With PBE+D3(BJ), we obtain for AlB5N6 (Amm2) a mean atomic volume of 9.8 Å³ per atom.

Calculations on orthorhombic ordered WGe0.6Si1.4 (Fmm2) (+0.75% biaxial strain parallel to (001)) with MACE-MPA-0 (machine-learned potential) yield a strain energy of 2.758 meV per atom and an average in-plane stress (tensile positive) of 4.139 GPa.

Calculations on NbC (P-6m2) with PBE+SOC yield a mean atomic volume of 11.6 Å³ per atom. In the lab, NbC (Fm-3m) shows a volume of 11.16 Å³/atom (diffraction).

With revPBE, we obtain for CsCl-type CuZr (-3% biaxial strain parallel to (111)) a magnetization M of 0.18 μB per atom.